Calculated properties

| Formula | Symmetry | System | Method | Result | experimental value |
|---|---|---|---|---|---|
| TiPo | P63/mmc | - | DFT-PBEsol | lattice constant a 3.725 Å; lattice constant c 7.509 Å | a = 3.992, c = 6.569 Å |
| Ca2CdBi2 | Cmc21 | Hg substituting for Cd, 1 in 6 | DFT-r2SCAN | lattice constant a 4.726 Å; lattice constant b 17.79 Å; lattice constant c 7.490 Å; mean distance from the doped site to its 4 nearest neighbours 2.993 Å; change in volume per atom -0.102 % | - |